First-principles data

| crystal | space group | system | theory | remark | calculated minimum direct energy gap [eV] | expt. |
|---|---|---|---|---|---|---|
| (11-20)-oriented CdZn4Se5 surface | R3m | 8.1 Å thick layer | DFT (LDA) | - | 1.682 | Cd0.2Zn0.8Se (alloy, zincblende, F-43m): band gap 2.37 eV (film, 300 K, spectroscopic ellipsometry) |
| zinc-blende SiGe | - | - | GLLB-SC | - | 1.936 | - |
| TiSnS4 | C2/m | sheet, 1 layer | PBE+D3(BJ) | doubtful: the gap is so narrow that the bands may be crossed or inverted | 0.728 | - |
| AgNO2 | Imm2 | - | HSE06@PBE | - | 3.497 | - |
| 4H-SiC | P63mc | (10-10) surface, 8.1 Å film, hydrogen-capped | HSE06@PBE | - | 3.767 | bulk SiC (3C, F-43m): smallest direct gap 6.0 eV (298 K) |
| BN | F-43m | (110) surface, 6.4 Å film | HSE06@PBE | - | 4.048 | BN (hexagonal (h-BN), P63/mmc): smallest direct gap 6.45 eV (film, doped, 300 K, photocurrent excitation spectroscopy) |
| WSTe | R3m | nanosheet, 2L | HSEsol | - | 1.085 | - |
| (110)-oriented HfTiNi2Sn2 surface | Pmn2_1 | 3.8 Å thick layer | DFT (r2SCAN) | - | 0.281 | - |
| (010)-oriented SnSiO4 surface | Cmmm | 9.8 Å thick layer | HSE06@PBE | - | 2.970 | - |
| (11-20)-oriented GaAlNP surface | P3m1 | 8.6 Å thick layer | hybrid DFT (HSE06) | - | 2.076 | - |
| PbZnS2 | R3m | - | HSE06@PBE | - | 2.339 | - |
| (11-20)-oriented Al3NPAs surface | P3m1 | 7.3 Å thick layer | HSEsol | - | 2.052 | - |